Zn4GeSi3N8 (P-4, tetragonal) | mBJ | hole effective mass (harmonic mean over directions): 1.635 m_0
zirconium nitride (P63/mmc, hexagonal) | PET-MAD-S 1.6 (machine-learned potential) | incompressibility: 242 GPa [experiment: ZrN (cubic rocksalt, Fm-3m): bulk modulus = 249 GPa]
cubic zirconia (Fm-3m, cubic) | LAK | theoretical minimum direct energy gap: 4.311 eV [experiment: ZrO2 (monoclinic, P21/c): smallest direct gap = 5.3 eV (electron energy loss spectroscopy)]
wurtzite zinc sulfide, +1.5% biaxial (10-10) strain at constant perpendicular cell length | PBEsol+D3 | effective mass of electrons: 0.17 m_0 [experiment: unstrained ZnS (P63mc): electron mass = 0.28 m_e (experimental value quoted from Madelung's 1992 compilation)]
Hf2WMoN4 (C2/m), at 3 GPa | DFT (r2SCAN) | DOS near EF (about ±0.2 eV): 0.234 states/eV per atom
HfTi2IrSi4 (Pm, monoclinic), under biaxial strain of +1.2% in the (001) plane | DFT (r2SCAN) | mean atomic volume: 15 A^3/atom
InGaScAlO6 (R3), +1% uniaxial strain along [0001] | DFT-PBEsol | average lateral strain: -0.240 %
rock-salt TiC (Fm-3m), -0.75% biaxial strain in the (001) plane | MEAM (force field) | mean atomic volume: 11 A^3/atom [experiment: unstrained TiC (Fm-3m): volume = 10.13 Å³/atom (diffraction)]